formula	space group	case	method	remark	result	expt.
Cr3Sn	Pm-3n, cubic	-	LAK	-	atomic volume 13.9 Å3/atom	-
Pd2AgSn	P4/mmm, tetragonal	-	MACE-MPA-0 (machine-learned potential)	without LO-TO splitting	highest optical phonon frequency at Γ 172 cm^-1	-
Ta2NbB6	R-3m, rhombohedral	-	PET-OMat-S (machine-learned potential)	-	Voigt–Reuss–Hill shear modulus 205.6 GPa; Young's modulus E in the Hill approximation 497.9 GPa; C11 589.0 GPa; C12 117.2 GPa; C13 188.0 GPa; C33 426.5 GPa	-
SiS (silicon monosulfide)	Cmc21, orthorhombic	-	DFT (LDA)	doubtful: the cells may differ in a second way, such as a distortion that only some of them made, so their differences needn't come from the stated change	calculated band-gap energy 0.37 eV	-
Zr3O	R-3c, rhombohedral	ε_biax = +1% in the (11-20) plane	DFT-PBEsol	-	atomic volume 17.6 Å3/atom	unstrained Zr3O (R-3c): volume = 17.83 Å³/atom (diffraction)
SnV2S2Se4	C2/m, monoclinic	-	r²SCAN+D3(BJ)	-	average nearest-neighbor distance at the 4-coordinate Sn site 2.761 Å	-
HgZnSeTe	Pmn21, orthorhombic	uniaxial strain ∥ [100]: -0.5%	Stillinger-Weber (force field)	-	atomic volume 27.8 Å3/atom	-
Pt3Tl2SeS	R3m, rhombohedral	-	MACE-MPA-0 (machine-learned potential)	doubtful: it relaxed to a cell whose proportions differ from the given one's by over 8%	Voigt–Reuss–Hill shear modulus 3.97 GPa; Young's modulus E in the Hill approximation 11.15 GPa; C11 45.72 GPa; C12 41.76 GPa; C13 20.78 GPa; C33 12.62 GPa	-
O3-NaScO2	R-3m, rhombohedral	+2.25% shear, axes [0001] and [1-100]	AM05	-	calculated minimum direct band gap 4.635 eV	-
NbCoNiAl	F-43m, cubic	-	DFT-PBEsol	-	net magnetic moment μ 0.18 Bohr magnetons per atom	-
TaMo2Ni	R-3m, rhombohedral	-	DFT-r2SCAN	-	atomic volume 15.2 Å3/atom	-
Fe5Ga3	Cmmm	-	DFT (LDA)	-	net magnetic moment μ 0.95 Bohr magnetons per atom	-
InScZnO4	R3m, rhombohedral	-	MACE-MPA-0+D3(BJ) (machine-learned potential)	-	bulk modulus K 139 GPa	-
Al2BNP2	Cm	-	DFT-HSE06	-	calculated band-gap energy 1.04 eV	-
In2TeSe	Fmmm, orthorhombic	ε_biax = -2.25% in the (010) plane	SCAN+rVV10	-	atomic volume 29.2 Å3/atom	-
In5Ga3As8	Pmm2, orthorhombic	-	SevenNet-l3i5 (machine-learned potential)	-	enthalpy of formation -0.27 eV per atom	-